Simulation summary

compound, symmetry, measured, functional, bulk modulus [GPa]
Ta4LaO12, Im-3m, -, r²SCAN, 215
ZnCo2B, P-6m2, -, r²SCAN, 183
WBeZn2N4, I-4, -, r²SCAN, 174
TiMnRuAl, F-43m, -, r²SCAN, 135
CrVF5, C2/c, -, r2SCAN+U, 42
Cu3Ni2, R-3m, -, r²SCAN, 182
MgB7, Amm2, -, r²SCAN, 178
PtPdFe, P3m1, -, r²SCAN, 203
vanadium dioxide, Pmn21, "VO2 (monoclinic M1, P21/c): bulk modulus 194 GPa (single crystal, 300 K, single-crystal XRD equation of state)", r2SCAN+U, 235
pyrochlore Nb2Y2O7, -, -, r²SCAN, 191
Mg6SiO8, Fm-3m, -, r²SCAN, 159
boron subarsenide, R-3m, "bulk modulus 150 GPa (powder, 300 K, synchrotron X-ray diffraction in a diamond anvil cell)", r2SCAN+rVV10, 193
Ga4Fe9Sc2Si2, R-3m, -, r²SCAN, 140
aluminum monoxycarbide, Pna21, -, r²SCAN, 165
dihydroxyaluminum sodium carbonate, Imma, -, r²SCAN, 61
TiMnLiO4, P3121, -, r2SCAN+U, 124